Q: What does rVV10 give for half-Heusler TiCoSb in F-43m?
A: The calculated minimum direct band gap is 1.67 eV.

Task: estimate the revPBE+D3 result for K3Cr2P3S12 in P21/c (remark: it relaxed far from the starting structure).
Answer: calculated minimum direct band gap 1.70 eV

Q: What does QSGW with the vertex give for BiTeCl in P6₃mc, no. 186 (cell and ions relaxed in r2SCAN+rVV10)?
A: The calculated minimum direct band gap is 2.15 eV.
Measurements on it find a band gap of 0.7 eV (polar hexagonal layered, optical spectroscopy).

Task: estimate the HSE06 result for rocksalt SnTe in Fm3̄m, no. 225.
Answer: calculated minimum direct band gap 0.22 eV
As measured, SnTe (Fm-3m) has a band gap of 0.18 eV (NaCl type, at L).

Q: What does G0W0 from r²SCAN give for ZnSb₂O₆ in P4₂/mnm, no. 136 (structure from r2SCAN relaxation)?
A: The calculated minimum direct band gap is 3.25 eV.
As measured, ZnSb2O6 (P42/mnm) has a band gap of 3.31 eV (single crystal, 295 K, UV-vis absorption edge).

Task: estimate the HSE06+D3 result for tetragonal FeTe in P4/nmm (remark: D3 may have made this false).
Answer: calculated minimum direct band gap 1.05 eV

Q: What does HSE06 with spin-orbit coupling give for the thallium vanadium sulfide Tl₃VS₄ in I4̄3m, no. 217 (cell and ions relaxed in r2SCAN+rVV10)?
A: The calculated minimum direct band gap is 2.70 eV.
As measured, it has a band gap of 1.76 eV (cubic, photoconductivity).

Q: What does B3LYP give for spinel Co₃S₄?
A: The calculated minimum direct band gap is 2.54 eV.

Task: estimate the CAM-B3LYP result for rocksalt CaTe in Fm3̄m, no. 225 (cell and ions relaxed in r2SCAN+rVV10).
Answer: calculated minimum direct band gap 6.34 eV

Task: estimate the MS2 result for LuMnO3 in P63cm.
Answer: calculated minimum direct band gap 1.10 eV
As measured, LuMnO3 (P63cm) has a smallest direct gap of 1.5 eV (film, direct Tauc plot).

Task: estimate the G0W0 from r²SCAN result for tetragonal BiOBr in P4/nmm, no. 129 (cell and ions relaxed in r2SCAN+rVV10).
Answer: calculated minimum direct band gap 3.91 eV
In experiments on BiOBr (P4/nmm), the smallest direct gap is 3.0 eV (293 K, optical absorption).

Q: What does HSE06+D3 give for inverse spinel MgIn₂S₄ in Imma, no. 74?
A: The calculated minimum direct band gap is 2.22 eV.

Task: estimate the G0W0 from r²SCAN result for the zinc molybdenum oxide Zn₂Mo₃O₈ in P6₃mc, no. 186 (lattice parameters and atomic positions from r2SCAN+U).
Answer: calculated minimum direct band gap 2.90 eV
As measured, it has a smallest direct gap of 1.9 eV (single crystal, photoelectrochemical photocurrent spectrum).

Task: estimate the r²SCAN+rVV10 result for empressite (AgTe).
Answer: calculated minimum direct band gap 0.57 eV
In experiments on AgTe (Pnma), the band gap is 0.73 eV (orthorhombic).

Task: estimate the r²SCAN+rVV10 result for wolframite-type FeWO₄.
Answer: calculated minimum direct band gap 0.53 eV

Q: What does HISS give for α-Al₂O₃ (structure from r2SCAN relaxation)?
A: The calculated minimum direct band gap is 9.43 eV.
Experiment gives it a band gap of 9.0 eV (sapphire, 300 K).

Q: What does PBE0 give for α-FeP₄ (structure from r2SCAN relaxation)?
A: The calculated minimum direct band gap is 2.81 eV.
As measured, FeP4 (P21/c) has a band gap of 0.32 eV (monoclinic, 300 K, thermal gap, twice the resistivity activation energy, resistivity vs temperature).

Q: What does DD-RSH-CAM with spin-orbit coupling give for NbS₂Cl₂ in C2/m, no. 12 (cell and ions relaxed in r2SCAN+rVV10)?
A: The calculated minimum direct band gap is 3.05 eV.

Task: estimate the G0W0 from PBE result for chalcopyrite ZnGeP₂ in I4̄2d, no. 122 (structure from r2SCAN relaxation).
Answer: calculated minimum direct band gap 1.97 eV
As measured, it has a smallest direct gap of 2.39 eV (300 K, reflectance spectra).

Q: What does HSE06 give for Cs₂In₂(Te₄O₁₀)(TeO₃)₂ in P1̄, no. 2 (structure from r2SCAN relaxation)?
A: The calculated minimum direct band gap is 4.42 eV.

Task: estimate the B3LYP result for spinel CdFe₂O₄ (lattice parameters and atomic positions from r2SCAN+U).
Answer: calculated minimum direct band gap 3.37 eV
When CdFe2O4 (alloy, Fd-3m) is measured, the smallest direct gap is 2.1 eV (film, 130 nm, optical absorption).

Q: What does CAM-B3LYP give for the thallium tantalum sulfide Tl₄Ta₂S₁₁ in P1̄, no. 2 (cell and ions relaxed in r2SCAN+rVV10)?
A: The calculated minimum direct band gap is 4.90 eV.

Q: What does DD-r²SCANH with spin-orbit coupling give for Rb5Li6B11O22 in C2 (on the r2SCAN structure)?
A: The calculated minimum direct band gap is 8.75 eV.

Task: estimate the PBEsol result for Dy₄GaSbS₉ in Aea2, no. 41 (remark: 4f levels left out).
Answer: calculated minimum direct band gap 2.16 eV
When Dy4GaSbS9 (Aea2) is measured, the band gap is 2.58 eV (orthorhombic).

Q: What does HSE06 give for the strontium cadmium antimonide SrCd₂Sb₂ in P3̄m1, no. 164 (cell and ions relaxed in r2SCAN+rVV10)?
A: The calculated minimum direct band gap is 0.68 eV.

Task: estimate the HSE06 result for the barium mercury sulfide BaHgS₂ in Pmc2₁, no. 26.
Answer: calculated minimum direct band gap 2.07 eV

Q: What does HSE06 give for Cs2SnP2Se6 in P21/c?
A: The calculated minimum direct band gap is 2.82 eV.
As measured, Cs2SnP2Se6 (P21/c) has a band gap of 2.06 eV (monoclinic).

Task: estimate the BEEF-vdW result for beta-SrCN2 in R-3m.
Answer: calculated minimum direct band gap 4.14 eV

Q: What does LC-ωPBE give for the calcium vanadium oxide CaV₂O₆ in C2/m, no. 12 (structure from r2SCAN relaxation)?
A: The calculated minimum direct band gap is 10.21 eV.

Task: estimate the DD-r²SCANH with spin-orbit coupling result for Zn₂MoO₄(SeO₃) in P2₁, no. 4 (structure from r2SCAN relaxation).
Answer: calculated minimum direct band gap 6.58 eV

Q: What does an optimally tuned hybrid with spin-orbit coupling give for NaBaP₃O₉ in P2₁2₁2₁, no. 19 (structure from r2SCAN relaxation)?
A: The calculated minimum direct band gap is 9.71 eV.

Task: estimate the HSE06+D3 result for alpha-LiZnPO₄.
Answer: calculated minimum direct band gap 6.44 eV